DFT results

Neutral antisite As on the Al sublattice (site 2 of 2) in Al<sub>2</sub>GaAs<sub>3</sub> (P3m1, trigonal) (supercell of 24 atoms) was studied in HSEsol (remark: doubtful), where its calculated width of the largest electronic gap close to E<sub>F</sub> equals 0.207 eV. Within PBE+D3, neutral antisite B on the P sublattice in wurtzite boron monophosphide (supercell of 36 atoms) is found to have a calculated width of the largest electronic gap close to E<sub>F</sub> of 0.852 eV and a calculated energy gap between occupied and unoccupied states of 0.000 eV. Measurements on undoped BP (phase not stated) find a band gap of 2.1 eV (indirect, approximate). O on the N site (site 3 of 4) in GeSi<sub>2</sub>N<sub>4</sub> (P2<sub>1</sub>/m, monoclinic) (1 out of 16) was studied in DFT-HSE06, where its calculated width of the largest electronic gap close to E<sub>F</sub> equals 2.389 eV, its calculated energy gap between occupied and unoccupied states equals 1.408 eV, its total magnetization of the cell equals 0.998 μ_B and its maximum atom-resolved spin moment equals 0.345 μ_B. N substituting for O in SrCu2O2 (I41/amd) (12.5% N) was studied in HSEsol, where its calculated width of the largest electronic gap close to E<sub>F</sub> equals 1.633 eV, its calculated energy gap between occupied and unoccupied states equals 1.066 eV, its total magnetization of the cell equals 1 μ_B and its maximum atom-resolved spin moment equals 0.397 μ_B. In experiments on undoped SrCu2O2 (I41/amd), the band gap is 3.3 eV. Within HSE06@PBE, neutral antisite Se on the S sublattice (site 1 of 2) in Hf<sub>3</sub>S<sub>4</sub>Se<sub>2</sub> (P-3m1, trigonal) (supercell of 36 atoms) is found to have a calculated width of the largest electronic gap close to E<sub>F</sub> of 0.854 eV and a calculated energy gap between occupied and unoccupied states of 0.854 eV. MgTiO3 (C2/m) was studied in BLYP, where its calculated width of the largest electronic gap close to E<sub>F</sub> equals 2.784 eV and its calculated energy gap between occupied and unoccupied states equals 2.784 eV. Experiment gives MgTiO3 (geikielite, R-3) a band gap of 3.7 eV. A neutral native Mn interstitial in MnMg<sub>3</sub>Te<sub>4</sub> (P-4m2, tetragonal) (supercell of 32 atoms) was studied in DFT-HSE06 (remark: doubtful), where its calculated width of the largest electronic gap close to E<sub>F</sub> equals 1.305 eV. Within HSE06@PBE, YSi<sub>2</sub>NbO<sub>8</sub> (I-4, tetragonal) is found to have a calculated width of the largest electronic gap close to E<sub>F</sub> of 4.802 eV and a calculated energy gap between occupied and unoccupied states of 4.802 eV. Rb substituting for K in K2LiAgS2 (P-4m2) (1 in 8) was studied in HSE06@PBE, where its calculated width of the largest electronic gap close to E<sub>F</sub> equals 2.410 eV and its calculated energy gap between occupied and unoccupied states equals 2.410 eV. Bi on the Zn site (site 2 of 4) in Zn<sub>3</sub>S<sub>2</sub>Se (R3, rhombohedral) (1 out of 12) was studied in RPBE, where its calculated width of the largest electronic gap close to E<sub>F</sub> equals 1.773 eV and its calculated energy gap between occupied and unoccupied states equals 0.043 eV. Within DFT (LDA), a neutral Li interstitial in CuPt-ordered InGaP2 (R3m) (28-atom cell) is found to have a calculated width of the largest electronic gap close to E<sub>F</sub> of 0.447 eV and a calculated energy gap between occupied and unoccupied states of 0.000 eV. When undoped Ga0.5In0.5P (CuPt-ordered, R3m) is measured, the band gap is 1.85 eV (298 K, ordered alloy, smallest gap observed). Within DFT-PBEsol, wurtzite CdTe (P63mc) is found to have a calculated width of the largest electronic gap close to E<sub>F</sub> of 0.658 eV and a calculated energy gap between occupied and unoccupied states of 0.658 eV. In experiments on CdTe (P63mc), the band gap is 1.47 eV (film, UV-Vis absorption). Within PBEsol0, Mg2Pd3O8 (P63mc) is found to have a calculated width of the largest electronic gap close to E<sub>F</sub> of 3.241 eV and a calculated energy gap between occupied and unoccupied states of 3.241 eV. Within HSE06@PBE, a neutral native O interstitial in Zr<sub>3</sub>Mg<sub>2</sub>O<sub>8</sub> (P6<sub>3</sub>mc, hexagonal) (supercell of 26 atoms) is found to have a calculated width of the largest electronic gap close to E<sub>F</sub> of 5.572 eV and a calculated energy gap between occupied and unoccupied states of 5.572 eV. Within TPSS, ordered Sr<sub>0.5</sub>Ca<sub>0.5</sub>Au<sub>2</sub>O<sub>4</sub> (I-4, tetragonal) is found to have a calculated width of the largest electronic gap close to E<sub>F</sub> of 1.830 eV and a calculated energy gap between occupied and unoccupied states of 1.830 eV. Ca on the K site (12-fold site) in NbK<sub>3</sub>O<sub>8</sub> (I-42m, tetragonal) (doped with 16.7% calcium) was studied in DFT-r2SCAN, where its calculated width of the largest electronic gap close to E<sub>F</sub> equals 2.874 eV and its calculated energy gap between occupied and unoccupied states equals 0.000 eV. ordered Hf<sub>0.5</sub>Zr<sub>0.5</sub>GeO<sub>4</sub> (C2, monoclinic) was studied in DFT-PBE, where its calculated width of the largest electronic gap close to E<sub>F</sub> equals 4.054 eV and its calculated energy gap between occupied and unoccupied states equals 4.054 eV. Neutral interstitial O in ordered Cd<sub>0.4</sub>Hg<sub>0.2</sub>Zn<sub>0.4</sub>S (R3m, rhombohedral) (supercell of 30 atoms) was studied in PBE0, where its calculated width of the largest electronic gap close to E<sub>F</sub> equals 2.225 eV and its calculated energy gap between occupied and unoccupied states equals 2.225 eV. Within PBEsol0, Bi substituting for Sn in SnC (I-4m2) (under -1.5% of biaxial strain in the (001) plane, 1 in 16) is found to have a calculated width of the largest electronic gap close to E<sub>F</sub> of 1.275 eV and a calculated energy gap between occupied and unoccupied states of 0.000 eV. Within PBEsol+D3, CuAu-I Al<sub>0.5</sub>Ga<sub>0.5</sub>As is found to have a calculated width of the largest electronic gap close to E<sub>F</sub> of 0.832 eV and a calculated energy gap between occupied and unoccupied states of 0.832 eV. Within r²SCAN0, chalcopyrite cadmium tin diphosphide (I-42d, tetragonal) is found to have a calculated width of the largest electronic gap close to E<sub>F</sub> of 2.002 eV and a calculated energy gap between occupied and unoccupied states of 2.002 eV. As measured, it has a band gap of 1.17 eV. Mo4Te3S5 (Cm) was studied in r²SCAN+D3(BJ), where its calculated width of the largest electronic gap close to E<sub>F</sub> equals 0.689 eV and its calculated energy gap between occupied and unoccupied states equals 0.689 eV. Within optB88-vdW, Cd on the In site (site 2 of 2) in ordered In<sub>0.5</sub>Al<sub>0.5</sub>N (P3m1, trigonal) (1 out of 8) is found to have a calculated width of the largest electronic gap close to E<sub>F</sub> of 0.709 eV and a calculated energy gap between occupied and unoccupied states of 0.000 eV. Measurements on In0.5Al0.5N (alloy, wurtzite, P63mc) find an optical gap of 2.56 eV (film, sputtered on sapphire, degenerate n-type 10^20-10^21 cm-3, Burstein-Moss shifted). Within DFT-HSE06, a neutral vacancy on the N sublattice in cubic aluminium nitride (F-43m, cubic) (supercell of 32 atoms) is found to have a calculated width of the largest electronic gap close to E<sub>F</sub> of 3.587 eV and a calculated energy gap between occupied and unoccupied states of 0.000 eV. As measured, undoped AlN (zincblende, F-43m) has a band gap of 5.4 eV (indirect).